compound & symmetry & method & K_0 [GPa] & expt. \\
\hline
ZrRhBi & F-43m & r2SCAN & 134 & - \\
Sr3Si2As4 & C2/c & r2SCAN+rVV10 & 48 & - \\
Tl4Ni7(PO4)6 & Cm & r2SCAN+U & 100 & - \\
raspite (PbWO4) & P21/c & r2SCAN+U & 60 & PbWO4 (I41/a): bulk modulus 64 GPa (single crystal, high-pressure single-crystal X-ray diffraction) \\
Sc2Fe3Ga4 & Fmmm & r2SCAN & 105 & - \\
Ti3Ir3Al2 & R3m & PBEsol & 210 & - \\
YAl3O6 & C2/c & r2SCAN & 171 & - \\
Fe4Al3 & I4/mmm & r2SCAN & 142 & - \\
Ti3TaAl2C2 & P3m1 & r2SCAN & 162 & - \\
monoclinic CuMnO2 & - & r2SCAN+U & 127 & bulk modulus 116 GPa (monoclinic distorted delafossite, powder, synchrotron XRD in diamond anvil cell) \\
Fe3NiP2 & P-62m & r2SCAN & 179 & - \\
MgBeSi2As4 & I-4 & r2SCAN & 73 & - \\